When Co4 Si4 V1 Zr1 in C2/m, No. 12 is calculated with PBEsol, the average of the 16 shortest interatomic distances from the V site is 2.900 Å. We ran r2SCAN on In2Ga3AlP6 in Cm and found that its calculated minimum direct energy gap is 1.444 eV. We ran r2SCAN on theta-Al2O3 in C2/m (-4.5% biaxial strain in the (001) plane, other dimensions held) and found that its average electron effective mass is 0.43 m₀. We ran PBEsol on Ga2 La1 N3 in P$\bar{3}$m1, No. 164 and found that its atomic volume is 12 A^3/atom. We ran PBE0 on As2 In3 P1 in C2, No. 5 (C2 ordering, 56% unlike pairs) and found that its calculated E$_{g}$ is 1.3 eV. Experimentally, As2 In3 P1 (alloy, F-43m) has a band gap of 0.7 eV (0 K, transmission edge and photoluminescence). We ran PBEsol on rock-salt LuSe and found that its atomic volume is 21 A^3/atom. In experiments on it, the volume is 21.67 Å³/atom (diffraction). We ran vdW-DF-C09 on HfTaSi2O8 in C2/m (-2.25% biaxial strain in the (100) plane) (remark: doubtful) and found that its density of states within about 0.4 eV of the Fermi energy is 0.078 states/eV per atom. When Sb1 Se4 V1 in P$\bar{6}$m2, No. 187 (opposite spins on successive (10$\bar{1}$0) layers) is calculated with SCAN (remark: doubtful: it includes the strain energy of another functional's geometry), the energy difference E − E$_{FM}$ (reference initialized as FM) is 141.6 meV per V atom. When Ge-I is calculated with PET-MAD-S 1.6 (machine-learned potential), the empirical Vickers hardness estimate is 5.427 GPa, the longitudinal sound speed in the polycrystalline material is 4.538 km s⁻¹, the polycrystalline shear wave velocity is 2.618 km s⁻¹ and the elastic-constant Debye temperature T$_{D}$ is 304.3 K. When it is measured, the microindentation hardness is 800 kgf/mm², or 7.85 GPa (single crystal), the longitudinal speed of sound is 5.295 km/s (cubic, 0 K), the transverse speed of sound is 3.26 km/s and the Debye temperature is 370 K (diamond structure, approximate value). When As1 Cr2 Ga1 in P2$_{1}$, No. 4 is calculated with LDA, the total magnetic moment per atom is 0.2 Bohr magnetons per atom. When Sn3S5Se in Cm (+0.75% shear strain between [100] and [010]) is calculated with PBE+D3 (remark: doubtful: the k-points may have missed a band edge, or a crossing of bands), the calculated minimum direct energy gap is 1.130 eV. When Ga3Sb3N4As2 in Cm is calculated with PBE, the atomic volume is 19 A^3/atom.